{"formula": "lacunar spinel GaMo4S8", "sg": "F-43m, cubic", "case": "(001) surface plane, thickness t = 14.5 Å", "xc": "AM05", "calculated band gap [eV]": 0.00}
{"formula": "orthorhombic ordered W0.5Mo0.5S2", "sg": "Pmma, orthorhombic", "case": "free-standing 2D crystal, 2L", "xc": "LDA", "calculated band gap [eV]": 1.21, "experiment": "W0.5Mo0.5S2 (alloy, P63/mmc): band gap = 2.2 eV (1 layer, 300 K, scanning tunnelling spectroscopy)"}
{"formula": "trigonal HgCdSSe", "sg": "P3m1, trigonal", "case": "(11-20) surface plane, thickness t = 4.3 Å", "xc": "HSEsol", "calculated band gap [eV]": 2.66}
{"formula": "Rh3Te4", "sg": "C2/m", "case": "(110) surface, 7.6 Å film", "xc": "GGA-PBEsol", "calculated band gap [eV]": 0.00, "experiment": "bulk Rh3Te4 (Cr3S4 type, C2/m): band gap = 0 eV (metallic, no gap)"}
{"formula": "tetragonal WO3", "sg": "P4/nmm, tetragonal", "xc": "AM05", "calculated band gap [eV]": 0.55, "experiment": "WO3 (phase not stated): band gap = 2.8 eV (indirect, approximate)"}
{"formula": "rhombohedral NbTaLi2S6", "sg": "R3, rhombohedral", "xc": "GGA-PBE", "calculated band gap [eV]": 0.84}
{"formula": "rhombohedral Sn3TiS8", "sg": "R-3m, rhombohedral", "xc": "WC", "calculated band gap [eV]": 0.44}
{"formula": "face-centered cubic Pd", "case": "(001) surface plane, thickness t = 5.9 Å", "xc": "PBE+SOC", "calculated band gap [eV]": 0.00, "experiment": "bulk Pd (Fm-3m): band gap = 0 eV (a metal, no gap)"}
{"formula": "CuCl", "case": "(110)-cut slab, ~9 Å thick, outermost Cl replaced by Br", "xc": "MS2", "calculated band gap [eV]": 1.25}
{"formula": "Si2GeP3", "case": "sheet", "xc": "HSE06@PBE", "calculated band gap [eV]": 2.48}
{"formula": "trigonal ordered GaP0.5As0.5", "sg": "P3m1, trigonal", "case": "(11-20) surface plane, thickness t = 3.9 Å", "xc": "GGA-PBEsol", "calculated band gap [eV]": 1.82, "experiment": "bulk GaP0.5As0.5 (alloy, F-43m): band gap = 2.05 eV"}
{"formula": "orthorhombic NiCoW2", "sg": "Pmmm, orthorhombic", "xc": "LAK", "calculated band gap [eV]": 0.00}
{"formula": "rhombohedral ordered AlP0.4As0.6", "sg": "R3m, rhombohedral", "case": "(11-20) surface plane, thickness t = 5.9 Å", "xc": "r²SCAN", "calculated band gap [eV]": 0.63}
{"formula": "monoclinic MoS2", "sg": "Cm, monoclinic", "xc": "HSE06@PBE", "calculated band gap [eV]": 1.28}
{"formula": "monoclinic ZnHgMg2Te4", "sg": "C2, monoclinic", "xc": "GLLB-SC", "calculated band gap [eV]": 2.17}
{"formula": "scheelite VLuO4", "case": "(001) surface plane, thickness t = 8.2 Å", "xc": "GGA-PBEsol", "calculated band gap [eV]": 2.53, "experiment": "bulk VLuO4 (I41/amd): band gap = 3.79 eV (normal-incidence reflectance maximum)"}
{"formula": "monoclinic ordered Hf0.5Zr0.5Se2", "sg": "P2/c, monoclinic", "xc": "HSE06@PBE", "calculated band gap [eV]": 1.20}
{"formula": "rhombohedral SnGeSeTe", "sg": "R3m, rhombohedral", "xc": "GGA-PBE", "calculated band gap [eV]": 0.43}
{"formula": "BeAlB", "sg": "F-43m", "case": "(110) surface, 5.2 Å film", "xc": "PBE+D3(BJ)", "calculated band gap [eV]": 0.00}
{"formula": "cubic ordered Si0.875Ge0.125", "sg": "P-43m, cubic", "xc": "HSE06", "calculated band gap [eV]": 0.97}
{"formula": "monoclinic Sc2GeSiO7", "sg": "Cm, monoclinic", "xc": "rSCAN", "calculated band gap [eV]": 5.02}
{"formula": "reidite (ZrSiO4)", "sg": "I41/a, tetragonal", "xc": "LDA", "calculated band gap [eV]": 4.20, "experiment": "ZrSiO4 (I41/amd): band gap = 7.1 eV (estimate from synchrotron-excited luminescence spectra)"}
{"formula": "tetragonal TiZrPbSrO6", "sg": "I-4, tetragonal", "xc": "HSE06", "calculated band gap [eV]": 3.78}
{"formula": "tetragonal ordered Hf0.5Zr0.5O2", "sg": "I41/a, tetragonal", "case": "(110) surface plane, thickness t = 7.1 Å", "xc": "HSE06@PBE", "calculated band gap [eV]": 5.58}
{"formula": "rhombohedral Cs2HF", "sg": "R-3m, rhombohedral", "xc": "HSE06@PBE", "calculated band gap [eV]": 4.21}
{"formula": "rhombohedral CuCdSe2", "sg": "R3m, rhombohedral", "case": "(11-20) surface plane, thickness t = 6.0 Å", "xc": "GGA-PBEsol", "calculated band gap [eV]": 0.00}
{"formula": "Ge2N2O", "sg": "Cmc21", "case": "(010) surface, 5.8 Å film", "xc": "HSE06@PBE", "calculated band gap [eV]": 2.86}
{"formula": "wurtzite MgO", "case": "(11-20) surface plane, thickness t = 9.9 Å", "xc": "r2SCAN+D4", "calculated band gap [eV]": 3.80, "experiment": "bulk MgO (rocksalt, Fm-3m): band gap = 7.5 eV (approximate value)"}
{"formula": "tetragonal Sn2TiZrBa4O12", "sg": "I4/mmm, tetragonal", "xc": "r²SCAN", "calculated band gap [eV]": 2.82}
{"formula": "rhombohedral FeRuBr6", "sg": "R3, rhombohedral", "case": "free-standing 2D crystal, 1-layer", "xc": "LDA", "calculated band gap [eV]": 0.00}
{"formula": "SiGe", "sg": "C2/c", "xc": "r²SCAN", "calculated band gap [eV]": 0.00, "experiment": "Si0.5Ge0.5 (alloy, amorphous): optical gap = 1.45 eV (film, hydrogenated a-Si,Ge:H, about 50 at.% Ge, glow discharge, Tauc plot)"}
{"formula": "InGaNSb", "sg": "R3m", "case": "(11-20) surface, 3.9 Å film", "xc": "vdW-DF-C09", "calculated band gap [eV]": 1.56}